Calculated properties

## Cu2O (space group P42/mnm, no. 136)
rev-vdW-DF2 results
density of states within about 0.2 eV of the Fermi energy: 0.122 states/eV per atom

## In2NiCo2 (space group R3m, no. 160)
LDA results
remark: doubtful: it includes the strain energy of another functional's geometry
E_f: 0.25 eV per atom

## Ge6SSe2Te3 (space group C2/m, no. 12)
r2SCAN results
remark: doubtful: the gap is so narrow that the bands may be inverted
CBM effective mass: 0.04 m₀

## AsO2 (space group Pmna, no. 53), P = 6 GPa
r2SCAN+D4 results
calculated band-gap energy: 0.00 eV

## Ti2ZrCa3O9 (space group P-3m1, no. 164)
AM05 results
direction-averaged hole mass mh (harmonic mean): 1.300 m₀

## Ba3Ge4 (space group Cmmm, no. 65), under biaxial strain of -1.5% in the (001) plane
r2SCAN results
lattice constant a: 11.63 Å
b-axis length: 12.10 Å
lattice parameter c: 12.32 Å
density: 5.380 g/cm3
mean nearest-neighbour (NN) spacing: 2.909 Å
shortest Ba–neighbor distance in the first coordination shell: 3.285 Å
measured: Ba3Ge4 (Cmmm): a = 11.799, b = 12.21, c = 12.097 Å (diffraction, on the paper's own axes)

## MnRbS2 (space group I-4m2, no. 119), in the unit cell of RbMnSe2
HSE06 results
density of states within about 0.2 eV of the Fermi energy: 0.311 states/eV per atom
DOS spin polarization near EF: 100 %
largest local spin magnetic moment μ_spin: 4.095 μ_B

## CsNaBr2 (space group P4/nmm), -0.75% biaxial strain in the (001) plane
mTASK results
remark: doubtful
direction-averaged hole mass mh (harmonic mean): 1.517 m₀

## Zn3CdSe3Te (space group Ima2, no. 46)
GAM results
CBM effective mass: 0.07 m₀

## Pd2ScSb (space group Fm-3m, no. 225)
mBEEF results
E_f: -0.96 eV per atom

## Ag3ZrS4 (space group P-43m, no. 215)
PET-OMat-S (machine-learned potential) results
E_f: -0.54 eV per atom

## SnNb2Te6 (space group C2/m, no. 12)
TM results
remark: doubtful
density of states within about 0.2 eV of the Fermi energy: 0.535 states/eV per atom